First-principles data

With r²SCAN, we obtain for CoFe<sub>2</sub>Cu<sub>3</sub>O<sub>6</sub> in #12 a maximum site-projected spin moment of 4.010 μB.
With PET-OMat-S (machine-learned potential), we obtain for cubic Ag2O in Pn-3m a lowest optical phonon frequency at Γ (imaginary shown as negative) of 29.05 cm⁻¹.
With PBEsol, we obtain for CdCsN<sub>3</sub>O<sub>6</sub> in #146 a volume of 14.6 A^3/atom. When it is measured, the volume is 14.77 Å³/atom (diffraction).
With GW (G0W0@PBE), we obtain for Ga4Al2P5As in Cm (-2% biaxial strain in the (001) plane) a calculated energy gap of 1.95 eV.
With HSE03, we obtain for a sheet of FeI2 (-1.2% biaxial strain in its plane) a maximum site-projected spin moment of 3.572 μB.
With PBE, we obtain for Hf<sub>4</sub>C<sub>3</sub>N in #166 (+1.2% (11-20) biaxial strain) a calculated energy gap of 0.00 eV.
With PBEsol, we obtain for Al<sub>6</sub>GaN<sub>7</sub> in #160 (-1.5% (0001) biaxial strain) a lattice parameter along the a axis of 3.061 Å, a lattice constant c of 53.59 Å, a density of 3.776 g/cm3, a ⟨d<sub>NN</sub>⟩ of 1.883 Å, a shortest Ga nearest-neighbour distance of 1.907 Å and a longest Ga bond length in the first coordination shell of 1.947 Å.
With PBEsol+SOC, we obtain for a 2D sheet of SnSSe (remark: doubtful) an EA of 5.43 eV.
With PBE, we obtain for Al<sub>4</sub>Rh in #166 a density of 4.451 g/cm3, a ⟨d<sub>NN</sub>⟩ of 2.656 Å, a lattice parameter along the a axis of 2.918 Å and an average Rh-site bond length (6 nearest neighbors) of 2.550 Å.
Calculations on Mo<sub>2</sub>S<sub>3</sub>Te in #156 (+0.5% axial strain in the [11-20] direction) with LDA yield a strain energy per atom of 0.293 meV atom⁻¹ and a uniaxial stress (+ tensile, − compressive) of 1.001 GPa.
Calculations on Al<sub>2</sub>LaCsGe<sub>2</sub> in #25 (+2.4% (001) biaxial strain) with PBE yield a calculated energy gap of 0.00 eV.
With PBE, we obtain for Ga<sub>3</sub>B<sub>2</sub>As<sub>4</sub>Sb in #160 ((0001)-plane biaxial strain: +2%, cell clamped out of plane) a calculated energy gap of 0.00 eV.